Simulation summary

We ran DFT (r2SCAN) on Hf2CoCuGe2 (space group P3m1) and found that its mean atomic volume is 16 Å³ per atom.
When CdSnAsSb (space group R3m) is calculated with optB88-vdW, the mean atomic volume is 33 Å³ per atom.
When Ag$_{2}$CuAl$_{3}$ (space group Pm) is calculated with PET-OMat-S (machine-learned potential), the mean atomic volume is 16 Å³ per atom.
Measurements on RhIn (Pm-3m) find a volume of 16.32 Å³/atom (diffraction). We ran DFT-PBEsol on CsCl-type RhIn and found that its mean atomic volume is 16 Å³ per atom.
When Sn2Si2Ge (space group R3m) is calculated with GFN1-xTB (tight binding), the mean atomic volume is 27 Å³ per atom.
When 1T-HfS$_{2}$ (space group P-3m1) ((0001) plane strained biaxially by +1.5%) is calculated with rev-vdW-DF2, the mean atomic volume is 22 Å³ per atom.
We ran mBEEF on V$_{3}$Cr$_{5}$ (space group P4/mmm) and found that its mean atomic volume is 12 Å³ per atom.
We ran PET-OMat-S (machine-learned potential) on SrYZn$_{2}$Ga$_{2}$ (space group P-3m1) and found that its mean atomic volume is 23 Å³ per atom.
We ran hybrid DFT (HSE06) on ordered Si$_{0.5}$Ge$_{0.5}$ (space group P-3m1) and found that its mean atomic volume is 21 Å³ per atom.
We ran DFT (r2SCAN) on CaCd$_{2}$Ag$_{2}$ (space group I4/mmm) and found that its mean atomic volume is 23 Å³ per atom.
When ordered Sn$_{0.25}$Si$_{0.25}$Ge$_{0.5}$ (space group P3m1) (at 4.5 gigapascals) is calculated with PBEsol+SOC, the mean atomic volume is 23 Å³ per atom.
We ran hybrid DFT (HSE06) on TaNbV (space group Imma) and found that its mean atomic volume is 17 Å³ per atom.